Calculated properties

AM05 run on TaNbCu3Al3 (P4mm) finished: volume = 14.5 Å³ per atom
r²SCAN+SOC run on Hf3NbC2N2 (P4/mmm) finished: volume = 11.7 Å³ per atom
PET-OMat-S (machine-learned potential) run on Pb2Fe2OS2F2 (I4/mmm), at 6 GPa finished: volume = 16.0 Å³ per atom
DFT (r2SCAN) run on Cu3Pt (Pmm2) finished: volume = 12.6 Å³ per atom
BEEF-vdW run on RbMgAsCl6 (P312) finished: volume = 30.8 Å³ per atom
vdW-DF-cx run on RbK4CuO2S (P4/mmm) finished: volume = 27.1 Å³ per atom
PET-OMat-S (machine-learned potential) run on NbAl3 (niobium trialuminide) (P4/mmm) finished: volume = 16.9 Å³ per atom
vdW-DF2 run on Rb2AsOF5 (I4mm), biaxial ε∥ = +1%, (110) plane finished: volume = 18.4 Å³ per atom
DFT (PBEsol) run on Ti2InC (P63/mmc) finished: volume = 14.7 Å³ per atom
DFT (PBEsol) run on NaAgF2 (P6_3/mmc) finished: volume = 13.2 Å³ per atom
DFT (PBEsol) run on Si3GeS4Se4 (P1) finished: volume = 24.1 Å³ per atom
r²SCAN+D3(BJ) run on Ga2Se3 (gallium sesquiselenide) (Cmc2_1) finished: volume = 23.2 Å³ per atom [expt.: Ga2Se3 (Cc): volume 24.56 Å³/atom (diffraction)]
r²SCAN+D3(BJ) run on ZrMoS4 (Cm) finished: volume = 19.7 Å³ per atom
PET-OMAD-S (machine-learned potential) run on Pt2AsP3 (P21) finished: volume = 16.0 Å³ per atom
DFT (r2SCAN) run on Sc3ZrCu2 (P4/mmm), biaxial ε∥ = +2.4%, (001) plane finished: volume = 19.7 Å³ per atom
SCAN+rVV10 run on CdMgS2 (R3m) finished: volume = 23.6 Å³ per atom